When Ba2CeThN4 (P2/m, no. 10) is calculated with DFT-r2SCAN, the volume is 19 Å³/atom. We ran DFT-r2SCAN on Sr3Mg2Al4 (C2/m, no. 12) and found that its volume is 29 Å³/atom. When LiY2MoO6 (P21/c) is calculated with r2SCAN+U, the volume is 12 Å³/atom. We ran DFT-r2SCAN on SrCa2Cu (P4/mmm) and found that its volume is 34 Å³/atom. We ran DFT-r2SCAN on Sc6Rh5Al (Immm, no. 71) and found that its volume is 17 Å³/atom. We ran DFT-r2SCAN on La2MnAl3 (P6_3/mmc, no. 194) and found that its volume is 22 Å³/atom. When IrAu8 (I4/mmm, no. 139) is calculated with DFT-r2SCAN, the volume is 17 Å³/atom. As measured, In2S3 (R-3c) has a volume of 21.83 Å³/atom (diffraction). When In2S3 (C2/m, no. 12) is calculated with DFT-r2SCAN, the volume is 24 Å³/atom. We ran r2SCAN+rVV10 on C11H11BrO2 (P-1, no. 2) and found that its volume is 10 Å³/atom. We ran DFT-r2SCAN on Sc4PdPt5 (C2/m, no. 12) and found that its volume is 18 Å³/atom. We ran DFT-r2SCAN on Bi2Mo2O7(TeO3)2 (P-1, no. 2) and found that its volume is 14 Å³/atom. When PbFCl-type SrIF is calculated with r2SCAN+rVV10, the volume is 26 Å³/atom. When MoCr2PtN (P4/mmm, no. 123) is calculated with DFT-r2SCAN, the volume is 13 Å³/atom. We ran r2SCAN+rVV10 on RbNa5I6 (C2/m, no. 12) and found that its volume is 35 Å³/atom. When Rh2PdPt9 (P4/mmm, no. 123) is calculated with DFT-r2SCAN, the volume is 15 Å³/atom. We ran DFT-r2SCAN on La3Pd4Al4 (Immm) and found that its volume is 21 Å³/atom.